Computed values

Formula & Symmetry & Case & measured & Theory & Cell volume per atom [A^3/atom] \\
\hline
RbAg$_{2}$RhF$_{6}$ & R$\bar{3}$ & +0.8% isotropic strain within the (11$\bar{2}$0) plane & - & r²SCAN & 16.6 \\
Ag$_{2}$CdGeTe$_{4}$ & I$\bar{4}$2m & - & - & MACE-MPA-0 (machine-learned potential) & 33.5 \\
YFeSi & P4/nmm & - & - & optB88-vdW & 17.6 \\
KScIn$_{2}$Br$_{6}$ & R3 & - & - & HISS+SOC & 36.7 \\
TiSi & P21/m & - & - & GGA-PBEsol & 14.5 \\
tetragonal scheelite BiVO$_{4}$ & - & -1% isotropic strain within the (001) plane & unstrained BiVO4 (Pbcn): volume 13.51 Å³/atom (diffraction) & r2SCAN+D3(BJ)-ATM & 12.5 \\
GaAsS₄ & I-4 & - & - & PET-MAD-S 1.6+D3(BJ) (machine-learned potential) & 23.4 \\
rock-salt TiN & - & -2.4% isotropic strain within the (111) plane & unstrained TiN (Fm-3m): volume 9.51 Å³/atom (diffraction) & MEAM (force field) & 9.2 \\
WTa$_{2}$Mo$_{3}$ & Cmm2 & - & - & r2SCAN+SOC & 16.4 \\
SrIrAs & P6$_{3}$/mmc & - & - & HSE & 23.2 \\
MgSc$_{2}$HfO$_{6}$ & R3 & - & - & r²SCAN & 11.6 \\
FrRbAg2Te2 & P-3m1 & at 1.5 GPa & - & HSE & 35.1 \\
AgIn$_{3}$ & P4/mmm & - & - & GGA-PBEsol & 22.5 \\
Al2VAsO8 & F-43m & - & - & r²SCAN & 10.7 \\
Cs2InP & Amm2 & - & - & SCAN+rVV10 & 40.7 \\
ZnSnO$_{3}$ & Amm2 & - & - & AM05+U & 16.4 \\